compound & space group & case & expt. & functional & volume per atom [Å³/atom] \\
\hline
cubic cobalt diselenide & Pa-3, No. 205 & - & volume 16.76 Å³/atom (diffraction) & DFT-PBE & 16.8 \\
Ge11C & P3m1, No. 156 & - & - & GFN1-xTB (tight binding) & 22.4 \\
Ti6InSb & P-6m2, No. 187 & 7.5 GPa & - & DFT (LDA) & 16.0 \\
ZnSnO2 & P4mm, No. 99 & 4 GPa & - & DFT (LDA) & 14.2 \\
MnFe3 & P-6m2, No. 187 & - & - & MEAM (force field) & 11.9 \\
rhombohedral double perovskite Ba2BiSbO6 & - & - & volume 15.66 Å³/atom (diffraction) & DFT-PBEsol & 15.7 \\
ordered Ge0.25Si0.75 & Fmm2, No. 42 & uniaxial strain ∥ [001]: -0.5% & - & DFT-PBEsol & 21.9 \\
bcc elemental bismuth & - & - & Bi (R-3m): volume 34.99 Å³/atom (4 K, diffraction) & DFT-PBE & 31.6 \\
La2PbSnO6 & R-3, No. 148 & biaxially strained by +2% in the (0001) plane & - & MACE-MPA-0+D3(BJ) (machine-learned potential) & 16.6 \\
scandium orthoaluminate & C2/c, No. 15 & 12 GPa & ScAlO3 (Pnma) at ambient pressure: volume 9.30 Å³/atom (293 K, diffraction) & SevenNet-l3i5 (machine-learned potential) & 9.2 \\
Na6CS & P-6m2, No. 187 & - & - & DFT-PBE & 21.9 \\
MnFe2Ni9 & Cmmm, No. 65 & biaxially strained by -1.5% in the (100) plane & - & PET-OMat-S (machine-learned potential) & 10.9 \\
Mo2Al & Fm-3m, No. 225 & - & - & PET-OMat-S (machine-learned potential) & 17.6 \\
HfSnPtSe6 & P3m1, No. 156 & uniaxial strain ∥ [1-100]: -1% & - & DFT (LDA) & 22.7 \\
GeSiCSn & Cm & +0.75% biaxial strain in the (001) plane & - & DFT-PBEsol & 18.1 \\
Mg2SiMoO7 & Cm, No. 8 & - & - & MACE-MPA-0 (machine-learned potential) & 12.4 \\
SrGaGeH & P3m1 & - & - & DFT-PBE & 19.8 \\
Zr2TiMoS8 & P2/m & - & - & rev-vdW-DF2 & 20.0 \\
MnFe2Al & R-3m, No. 166 & - & - & DFT (LDA) & 10.6 \\
CaF2-type nickel disilicide & - & - & volume 13.17 Å³/atom (diffraction) & rVV10 & 13.7 \\
HfSn3O8 & P2/m, No. 10 & biaxially strained by +1.2% in the (001) plane & - & PET-MAD-S 1.6 (machine-learned potential) & 12.3 \\
cubic lanthanum aluminium oxide & Pm-3m, No. 221 & - & volume 11.08 Å³/atom (diffraction) & PBE+D4+SOC & 10.8 \\
Hf2Zr5N7 & C2/m & +1.2% biaxial strain in the (010) plane & - & DFT-PBE & 12.3 \\
hexagonal ReB2 & P63/mmc & - & volume 9.08 Å³/atom (diffraction) & DFT-r2SCAN & 9.1 \\